Computed values

[SevenNet-0 (machine-learned potential)] ZrSnO4 (I41/amd): mean atomic volume = 14 Å^3/atom
[Stillinger-Weber (force field)] ordered Hg₀.₂₅Zn₀.₇₅Te (Cm, no. 8): mean atomic volume = 30 Å^3/atom
[MACE-MPA-0+D3(BJ) (machine-learned potential)] HfIn₆MgO₁₂ (C2, no. 5): mean atomic volume = 15 Å^3/atom
[MACE-MPA-0 (machine-learned potential)] Co₅FeV₂N₂ (Fmmm, no. 69): mean atomic volume = 10 Å^3/atom
[SevenNet-l3i5 (machine-learned potential)] NaCl-type SnSe: mean atomic volume = 28 Å^3/atom [observed: volume = 27.27 Å³/atom (diffraction)]
[MACE-MPA-0 (machine-learned potential)] ordered In₀.₇₅Ga₀.₂₅P₀.₇₅As₀.₁₂₅Sb₀.₁₂₅ (Cm, no. 8): mean atomic volume = 27 Å^3/atom
[PBE+D3(BJ)] In₃Sb₃SeTe₄S₄ (Cm, no. 8): mean atomic volume = 27 Å^3/atom
[MACE-MPA-0 (machine-learned potential)] ordered Sn₀.₅Si₀.₂₅Ge₀.₂₅O₂ (Immm, no. 71): mean atomic volume = 11 Å^3/atom
[PET-MAD-S 1.6 (machine-learned potential)] ordered Mg₀.₅Zn₀.₂₅Hg₀.₂₅S₀.₂₅Te₀.₇₅ (Pmm2, no. 25): mean atomic volume = 30 Å^3/atom
[PBE] cubic PdSe₂: mean atomic volume = 21 Å^3/atom [observed: PdSe2 (Pbca): volume = 21.20 Å³/atom (diffraction)]
[PET-OMat-S+D3(BJ) (machine-learned potential)] BiSbSeTe₂ (R3m, no. 160): mean atomic volume = 31 Å^3/atom
[PBEsol] Cu₃KS₂ (C2/m, no. 12): mean atomic volume = 17 Å^3/atom [observed: volume = 18.23 Å³/atom (diffraction)]
[PET-OMat-S (machine-learned potential)] MoTi (Cmmm, no. 65): mean atomic volume = 16 Å^3/atom
[vdW-DF-cx] ordered CoSi₀.₂₅Ge₀.₇₅ (R3, no. 146): mean atomic volume = 12 Å^3/atom
[PBEsol] Ga₉InAl₂N₁₂ (P31m, no. 157): mean atomic volume = 11 Å^3/atom
[PBE] GeZrO₄ (Cmmm, no. 65): mean atomic volume = 11 Å^3/atom [observed: GeZrO4 (I41/a): volume = 10.41 Å³/atom (diffraction)]
[PET-MAD-S 1.6 (machine-learned potential)] Ta2TiC3 (Immm): mean atomic volume = 11 Å^3/atom
[PET-OMat-S (machine-learned potential)] VTiGe₂Si₂ (C2, no. 5): mean atomic volume = 14 Å^3/atom
[PET-OMat-S+D3(BJ) (machine-learned potential)] GeSe₂ (C2/c, no. 15): mean atomic volume = 28 Å^3/atom
[r²SCAN] GaMg₂AgSe₂S₂ (Pmn2₁, no. 31): mean atomic volume = 24 Å^3/atom
[PET-OMAD-S (machine-learned potential)] Nb₃B₂ (P4/mbm, no. 127): mean atomic volume = 12 Å^3/atom
[PET-OMat-S (machine-learned potential)] PdSn (Pnma): mean atomic volume = 20 Å^3/atom [observed: volume = 18.74 Å³/atom (diffraction)]
[PBE] TaVTe5Se3 (P1): mean atomic volume = 27 Å^3/atom
[PBEsol] Cd2ZnS3 (C2): mean atomic volume = 23 Å^3/atom
[r2SCAN+D3(BJ)-ATM] ordered Al₀.₆₂₅In₀.₂₅Ga₀.₁₂₅As (I4̄m2, no. 119): mean atomic volume = 24 Å^3/atom
[PBEsol] ordered In₀.₈Ga₀.₂Sb₀.₆P₀.₄ (Imm2, no. 44): mean atomic volume = 29 Å^3/atom
[PBE] ordered Sn₀.₂Ge₀.₈ (C2/m, no. 12): mean atomic volume = 26 Å^3/atom
[PBEsol] Ti₄ZnAs₄Se (I4/mmm, no. 139): mean atomic volume = 19 Å^3/atom
[PBEsol] ZnSiCS (R3m, no. 160): mean atomic volume = 14 Å^3/atom
[PBEsol] ordered Si₀.₅Ge₀.₅ (P6₃mc, no. 186): mean atomic volume = 21 Å^3/atom
[MACE-MPA-0+D3(BJ) (machine-learned potential)] ordered WS₁.₅Se₀.₅ (Cm, no. 8): mean atomic volume = 18 Å^3/atom
[PBE+D3(BJ)] ZnIn2TeSe3 (Cm): mean atomic volume = 29 Å^3/atom